| Crystal | Symmetry | System | measured | Method | Calculated energy band gap [eV] |
|---|---|---|---|---|---|
| monoclinic AlInCu₂O₄ | C2/m | [001], [010] shear strain component = +1.5% | - | DFT-PBEsol | 0.9 |
| NaCl-type AgF | - | +1% (110) biaxial strain, out-of-plane dimension fixed | unstrained AgF (Fm-3m): band gap = 2.8 eV (4.8 K) | DFT-PBEsol | 0.0 |